Sn5Se6 (R-3m) | DFT-LDA | electronic DOS in a window of about ±0.4 eV centered on the Fermi energy: 0.453 states/eV per atom
Gd4PtHg2Ga (Pmmm, No. 47), -1.5% uniaxial deformation along [010] | GGA-PBEsol | longest Gd–neighbour distance in the first coordination sphere: 3.619 Å | average Poisson strain: 0.560 %
Mn4ZrFe5 (P4/mmm), at 6 GPa | PBEsol+SOC | electronic DOS in a window of about ±0.2 eV centered on the Fermi energy: 1.457 states/eV per atom | largest single-site spin moment (m_max): 1.880 μB | max. abs. orbital moment on a single atom: 0.046 μB
Sn2BiScSe2S3 (Cm, No. 8) | r²SCAN | mh* (harmonic average over directions): 0.321 mₑ
MoNi7 (Fm-3m, No. 225) | MACE-MPA-0 (machine-learned potential) | incompressibility: 221 GPa
CrTa2Se4 (C2/m, No. 12) | PET-OMat-S (machine-learned potential) | formation energy per atom: -0.65 eV atom⁻¹
Ca3Co2O6 (R-3c, No. 167) | PBE+U | formation energy per atom: -2.42 eV atom⁻¹
Y3RhAgPdGa3 (P-6, No. 174), +0.75% uniaxial deformation along [11-20] | WC | electronic DOS in a window of about ±0.2 eV centered on the Fermi energy: 0.799 states/eV per atom
In2Ga2Te3Se3 (Cm, No. 8), in the In2Ga2Te3S3 lattice | evGW@r2SCAN | calculated smallest direct gap: 1.373 eV
LaAu2CdGa2 (P-3m1, No. 164) | TM (remark: doubtful: the cell isn't fully relaxed) | electronic DOS in a window of about ±0.2 eV centered on the Fermi energy: 0.508 states/eV per atom
MgMn2SnO6 (R3, No. 146) | r²SCAN | largest single-site spin moment (m_max): 4.254 μB
FeSn2 (Fddd, No. 70) | SevenNet-0 (machine-learned potential) | formation energy per atom: -0.03 eV atom⁻¹
RbPbI3 (R-3c, No. 167) | DFT-LDA | mh* (harmonic average over directions): 0.245 mₑ
FeIr4Ni4 (I4/mmm, No. 139) | PET-OMat-S (machine-learned potential) | formation energy per atom: -0.01 eV atom⁻¹
Ca2Ni3 (P-3m1, No. 164) | r²SCAN | electronic DOS in a window of about ±0.2 eV centered on the Fermi energy: 0.806 states/eV per atom | G_VRH: 22.60 GPa | VRH Young's modulus: 58.03 GPa | single-crystal elastic constant C11: 133.5 GPa | single-crystal elastic constant C12: 46.02 GPa | single-crystal elastic constant C13: 10.19 GPa
Ba2Ga3Ge (Imm2, No. 44), in the Ba2Si3Ge lattice | GGA-PBEsol | electronic DOS in a window of about ±0.2 eV centered on the Fermi energy: 0.667 states/eV per atom
Ga3PAs2 (I-4m2, No. 119) | r²SCAN | calculated bandgap energy: 1.36 eV
CoNi (Pm-3m, No. 221) | WC | magnetization M: 1.14 μB per atom; vs experiment: CoNi (alloy, Fm-3m): saturation moment per atom = 1.235 μB (magnetic induction)
La2Lu2Ge2O (I4/mmm) | SevenNet-0 (machine-learned potential) | single-crystal elastic constant C44: 15.25 GPa | Poisson's ratio (Hill): 0.361 | polycrystalline longitudinal sound velocity: 3.648 km s⁻¹ | transverse acoustic velocity vT in polycrystalline form: 1.700 km s⁻¹ | θD^el: 198.5 K
RhCo5Ni4 (P3m1, No. 156) | SevenNet-0 (machine-learned potential) | wavenumber of the lowest-lying optical phonon at the Brillouin zone centre (negative if imaginary): 37.30 1/cm
Nb3Ru5Ir4 (Pmmm, No. 47), in the Nb3Ru5Co4 lattice | r2SCAN+rVV10 | electronic DOS in a window of about ±0.4 eV centered on the Fermi energy: 0.687 states/eV per atom
TiMo3W2PtAl (Pm, No. 6) | r2SCAN+SOC | calculated bandgap energy: 0.00 eV
MoFe3B4 (Pm) | GGA-PBEsol | formation energy per atom: -0.42 eV atom⁻¹
BaBi2Ga2O7 (R32), on the lattice of BaBi2Al2O7 | SCAN+rVV10 | calculated smallest direct gap: 3.609 eV
Ti2Si2CrC5 (P3m1, No. 156) | HSE | largest single-site spin moment (m_max): 2.379 μB
ScPd3B (Pm-3m), on the lattice of LaPd3B | r²SCAN | Poisson's ratio (Hill): 0.442
Hg2SO4 (P2/c), -1.6% uniaxial strain along [010] | HSE06@PBE | calculated bandgap energy: 3.00 eV
BaIn4Sb2 (C2/m, No. 12) | mBEEF | electronic DOS in a window of about ±0.2 eV centered on the Fermi energy: 0.283 states/eV per atom
Sc3Hf2NbIr6 (Cmmm, No. 65) | GGA-PBEsol | electronic DOS in a window of about ±0.4 eV centered on the Fermi energy: 0.649 states/eV per atom
BaCaAg2As2 (P-3m1), +1.5% uniaxial strain along [11-20], other dimensions held | evGW0@r2SCAN | calculated bandgap energy: 0.23 eV
Rh2Al2Si (P-3m1), on the lattice of Co2Al2Si | HSE | calculated bandgap energy: 0.00 eV
NbRh2 (Fd-3m, No. 227) | r2SCAN-L | electronic DOS in a window of about ±0.2 eV centered on the Fermi energy: 1.501 states/eV per atom